Within HSE06@PBE, a (11-20)-oriented wurtzite beryllia surface (P6₃mc, hexagonal) (t_film = 10.8 Å) is found to have a calculated smallest direct gap of 7.649 eV. As measured, bulk BeO (wurtzite, P63mc) has a band gap of 10.6 eV.
Within PET-OMat-S (machine-learned potential), intermetallic AuCuSnBi (Pmm2, orthorhombic) is found to have a shear modulus (Hill average) of 15.56 GPa, a Young's modulus (Hill average) of 43.50 GPa and a Poisson's ratio (Hill average) of 0.398.
Within HSE06@PBE, Al₄Se₃S (P3m1, trigonal) is found to have a calculated widest gap near the Fermi level of 1.886 eV and a calculated gap between filled and empty levels of 1.886 eV.
Within PBE0@PBE, the (100) surface of SnGeO4 (P-421m) (9.2 Å film) is found to have a calculated band gap of 4.06 eV.
Within PBE, a (010)-oriented In₄AlP₄Sb surface (Cm, monoclinic) (t_film = 6.3 Å) is found to have a mean distance to the nearest neighbour of 2.518 Å, a distance between the film's outermost nuclei of 5.183 Å and a shortest distance between two atoms of 2.333 Å.
A bromine dopant on a boron site in manganese aluminium boride MAB phase (sublattice concentration 1/10) was studied in PBE, where its density of states within about 0.4 eV of the Fermi level equals 0.684 states/eV per atom, its spin polarisation near the Fermi level equals -2.55 %, its net spin moment of the cell equals 3.998 μB and its largest spin moment on one atom equals 0.572 μB.
SnGeSi₂O₈ (P1, triclinic) was studied in SevenNet-0 (machine-learned potential), where its bulk modulus equals 38 GPa.
The (010) surface plane of indium gallium aluminum nitride (InGaAl₂N₄) (Cm, monoclinic) (t_film = 8.1 Å) was studied in r2SCAN+D4, where its electron affinity equals 3.82 eV.
Within SevenNet-l3i5 (machine-learned potential), the (001) surface of WMo2Ge4Si2 (C2/m) (12.5 Å film) is found to have a surface energy of 1.24 J/m².
The (11-20) surface plane of Cs₂O (cesium monoxide) (R-3m, rhombohedral) (t_film = 8.5 Å) was studied in r2SCAN, where its ionization potential equals 1.92 eV.
Within RPBE+D3, BiAsSb₂Se₃Te₃ (Pm, monoclinic) (remark: doubtful: it includes the strain energy of another functional's geometry) is found to have an energy of mixing from Bi2Sb2Se3Te3 and As2Sb2Se3Te3 in the Cm structure of 3.412 meV/atom.
Within PBEsol, Zn substituting for Li in Li2O (R-3m) (under +1.6% of biaxial strain in the (111) plane, 1 in 16) is found to have a lattice constant a of 3.294 Å, a lattice constant c of 8.204 Å, a mean distance from the doped site to its 4 nearest neighbours of 2.126 Å and a change in volume per atom of 4.199 %.